According to r²SCAN, Ti3MoRu3Co intermetallic (No. 99) has a shear sound speed (polycrystalline) of 3.492 km s⁻¹ and a θ_D from the mean sound velocity of 479.2 K.
According to SevenNet-0 (machine-learned potential), TiMnFe4 intermetallic (No. 216) (remark: without LO-TO splitting) has a highest Γ-point phonon frequency of 404 cm⁻¹.
According to rVV10, C20H16Br4FeS8Se8 (No. 2) has an atomic volume of 15.6 Å³ per atom.
At the optB88-vdW level, Co5Ga3 intermetallic (No. 65) shows a total magnetic moment per atom of 0.51 μB/atom.
At the HSE level, LiErS2 (lithium erbium sulfide) (No. 166) shows a calculated E_g of 2.67 eV.
According to GGA-PBEsol, ordered Hf0.75Ti0.25O2 (No. 121) has a calculated minimum direct band gap of 3.575 eV.
At the PBEsol+SOC level, Fe2Pd3Pt2Ni intermetallic (No. 38) (-4.5% axial strain in the [010] direction) shows a total magnetic moment per atom of 0.93 μB/atom.
At the evGW0@r²SCAN level, ordered SnS0.75Se0.25 (No. 38) (at 1.5 GPa) shows a calculated E_g of 0.39 eV. In the lab, SnS0.75Se0.25 (alloy, orthorhombic, Pnma) shows a smallest direct gap of 1.2 eV (film, UV-Vis transmission).
According to vdW-DF3-opt2, Rb3VTe4 (rubidium vanadium telluride) (No. 217) (lattice fixed to that of K3VTe4) has a calculated minimum direct band gap of 0.548 eV.
At the BLYP level, Ba2Mg6PbSi2 (barium magnesium lead silicide) (No. 8) shows a density of states within about 0.4 eV of the Fermi energy of 0.371 states/eV per atom.
According to GGA-PBEsol, W3Si5C8 (No. 156) has an atomic volume of 11.3 Å³ per atom.
At the QSGW level, carbonyl sulfide (COS) (No. 160) shows a calculated E_g of 9.45 eV.